- wurtzite GaN [P63mc]: GW (G₀W₀@PBE) computed band gap 3.13 eV; vs observed: band gap 3.4 eV (2H)
- Au2 Br1 O3 [R-3m, No. 166], same cell size and shape as Au2O3Cl: WC computed band gap 0.00 eV
- Hf2 S3 Se5 Sn2, nanosheet: HSE06 computed band gap 1.57 eV
- Ge3 Pt8 Si1 [Pmm2, No. 25]: AM05 computed band gap 0.00 eV
- Se3 Te1 W2 [P-3m1, No. 164], P-3m1 ordered phase, 24% dissimilar pairs: HSE06@PBE computed band gap 0.90 eV
- Nb3Ag intermetallic [Pm-3m, No. 221]: PBE computed band gap 0.00 eV; vs observed: Nb3Ag (phase not stated): band gap 0 eV (a metal, no gap)
- O2 Si1 [Fd-3m, No. 227], +3.6% [001] uniaxial strain, lateral dimensions fixed: PBEsol computed band gap 5.26 eV; vs observed: unstrained O2 Si1 (phase not stated): band gap 9.0 eV (300 K)
- hafnium zirconium nitride Hf3ZrN4 [C2/m, No. 12], (010) in-plane biaxial strain of -2%: PBE computed band gap 0.00 eV
- Br1 O1 V1, nanosheet: HSE06 computed band gap 2.44 eV
- rhodium oxide Rh2O3 [R-3c, No. 167], (10-10) in-plane biaxial strain of +1.5%: HSE06@PBE computed band gap 2.06 eV; vs observed: unstrained Rh2O3 (I, R-3c): band gap 1.4 eV
- cubic Ba2BiTaO6, uniaxial strain ∥ [001]: -1%: HSE06@PBE computed band gap 3.83 eV; vs observed: Ba2BiTaO6 (R-3): band gap 3.2 eV (film, 40 nm, optical absorption)
- Mg2PdAg [P4/mmm], +3.6% biaxial strain in the (110) plane: PBEsol computed band gap 0.00 eV
- HfZr2SiO8 [I-4]: PBEsol computed band gap 4.15 eV
- CoNi2 intermetallic [P-3m1, No. 164]: r²SCAN+rVV10 computed band gap 0.00 eV
- anatase TiO2 [I41/amd], at 3 GPa: PBE computed band gap 2.05 eV; vs observed: TiO2 (anatase, I41/amd) at ambient pressure: band gap 3.2 eV (bulk)
- copper gallium aluminum oxide Cu2GaAlO4 [P-3m1, No. 164], (0001) in-plane biaxial strain of +2%: LDA computed band gap 1.32 eV; vs observed: unstrained CuAl0.5Ga0.5O2 (alloy, R-3m): band gap 2.84 eV (optical absorption)